Crystal; Space group; System; observed; Theory; Result
CdP2O6; I-4, #82; -; CdP2O6 (C2/c): volume 13.41 Å³/atom (296 K, diffraction); r2SCAN; V/N 14.6 Å^3/atom
VCoNi2; Ama2; -; -; r2SCAN; V/N 10.9 Å^3/atom
NdNiSb; P6_3mc, #186; -; -; r2SCAN; "density ρ 7.94 g/cc; density of states at the Fermi level 0.368 per eV per atom"
CuCl; Pa-3, #205; -; CuCl (F-43m): band gap 3.42 eV (single crystal, direct); HSE06; calculated E_gap 2.18 eV
Tl2TiO3; Cmc2_1, #36; -; -; r2SCAN; "density ρ 8.11 g/cc; energy above the convex hull of competing phases 75 meV atom⁻¹; E_coh 4.90 eV per atom"
Y2Pt2Pb; P4/mbm, #127; -; -; r2SCAN; "density ρ 11.45 g/cc; energy above the convex hull of competing phases -19 meV atom⁻¹; E_coh 5.62 eV per atom; density of states at the Fermi level 0.45 per eV per atom"
Na3InCl6; P-31c, #163; -; -; r2SCAN+rVV10; V/N 24.9 Å^3/atom
AuBe71; P-62m, #189; -; -; r2SCAN; magnetic moment 0.00 μB per atom
10^19.8 cm⁻³ Al-doped Si–10 at.% Ge grown at a temperature of 450 °C; -; -; -; VASP (PBEsol); "log₁₀ of the hole density in cm⁻³ 19.80; acceptor level above the valence band maximum 0.0286 eV; dopant supersaturation 0.476 eV"
CsPb2F5; I4/mmm; -; -; HSE06; calculated lowest direct bandgap 4.82 eV
orthorhombic BeSiN2; Pna21; -; -; DD-r2SCANH; calculated E_gap 7.54 eV
Pa3SnB; Pm-3m, #221; (110) surface; -; r2SCAN+rVV10; E_surf 1.79 J m-2